DFT results

Q: What does GGA-PBEsol give for cubic PbTiO$_{3}$?
A: The a is 3.920 angstrom, the calculated density is 8.358 g/cm³ and the mean nearest-neighbour distance is 2.122 angstrom.
As measured, it has a = 3.96 Å (cubic perovskite). As measured, PbTiO3 (macedonite, tetragonal perovskite, P4mm) has a density of 7.82 g/cm³.

Q: What does GFN1-xTB (tight binding) give for hexagonal NbWS$_{4}$ [P$\bar{6}$m2, hexagonal] (biaxially strained by +1% in the (0001) plane)?
A: The average volume per atom is 17.1 Å^3/atom.

Q: What does r²SCAN give for monoclinic Ti$_{5}$S$_{8}$ [C2/m, monoclinic] (biaxially strained by +1.2% in the (001) plane)?
A: The mean density of states in a window of roughly ±0.4 eV centred on E$_{F}$ is 0.554 states/eV per atom, the strain-induced change in total energy is 2.185 meV/atom and the average in-plane stress (tensile positive) is 1.832 GPa.

Task: estimate the GGA-PBEsol result for orthorhombic In$_{5}$Sb$_{4}$Bi [Imm2, orthorhombic] (biaxially strained by +0.75% in the (001) plane).
Answer: average volume per atom 35.5 Å^3/atom

Task: estimate the AM05 result for TiP [P63/mmc] (remark: doubtful: it includes the strain energy of another functional's geometry).
Answer: ΔH$_{f}$ -1.13 eV per atom
In the lab, it shows a formation enthalpy of -283 kJ/mol (hexagonal, 298 K).

Q: What does GGA-PBE give for monoclinic Ta$_{2}$TiVGe$_{4}$ [P2/m, monoclinic]?
A: The total magnetic moment per atom is 0.10 Bohr magnetons per atom.

Task: estimate the HSE result for Na3ScI6 [Fm-3m] (at 1.5 GPa).
Answer: calculated band gap E$_{g}$ 3.23 eV

Q: What does GGA-PBEsol give for C15 CaAl$_{2}$ [Fd$\bar{3}$m, cubic]?
A: The lowest zone-center optical phonon frequency (negative if imaginary) is 183.7 1/cm.

Task: estimate the MACE-MPA-0 (machine-learned potential) result for CaF2-type CoSi$_{2}$ (biaxially strained by +1.6% in the (001) plane).
Answer: lowest zone-center optical phonon frequency (negative if imaginary) 298.3 1/cm

Q: What does r2SCAN+D3(BJ) give for cubic LiCuS [F$\bar{4}$3m, cubic]?
A: The bulk modulus B$_{0}$ is 78 GPa.

Task: estimate the PET-OMat-S (machine-learned potential) result for MnFeCoNi5 [Pmm2].
Answer: Voigt–Reuss–Hill shear modulus 89.73 GPa, Young's modulus E in the Hill approximation 229.7 GPa, Hill-averaged Poisson ratio 0.280, longitudinal wave speed c$_{L}$ in a polycrystal 5.830 km s⁻¹, transverse sound velocity v$_{t}$ of the polycrystalline aggregate 3.224 km s⁻¹ and Debye temperature Θ$_{D}$ from the average sound velocity 478.9 K

Q: What does MEAM (force field) give for ferrite (Fe)?
A: The Voigt–Reuss–Hill shear modulus is 86.81 GPa, the Young's modulus E in the Hill approximation is 223.2 GPa, the elastic modulus C$_{11}$ is 243.2 GPa, the elastic modulus C$_{12}$ is 138.6 GPa, the elastic modulus C$_{44}$ is 121.9 GPa and the Hill-averaged Poisson ratio is 0.285.
Experimentally, Fe (Im-3m) has a shear modulus of 81.6 GPa (293 K, soft), a Young's modulus of 206 GPa (commercially pure), a C11 of 237 GPa (α, bcc, single crystal, 298 K), a C12 of 140 GPa (α, 298 K), a C44 of 116.6 GPa (α, bcc, single crystal, 300 K) and a Poisson's ratio of 0.29 (polycrystal, 295 K).